According to rVV10, Sn5Ge3O8 (P4mm, tetragonal) (P4mm site ordering, fraction of unlike pairs = 50%) has a theoretical band-gap energy of 0.74 eV. According to PBE, SnSi4Ge5 (Imm2, orthorhombic) (applied [001]–[100] shear of +4.5%) has a theoretical band-gap energy of 0.00 eV. At the PBEsol level, Fe (Fm-3m) (spins alternating (001) planes) shows a theoretical band-gap energy of 0.00 eV. Measurements on Fe (Im-3m) find a band gap of 0 eV (a metal, no gap). At the HSE06@PBE level, Ga3P2As (I-4m2, tetragonal) shows a theoretical band-gap energy of 2.06 eV.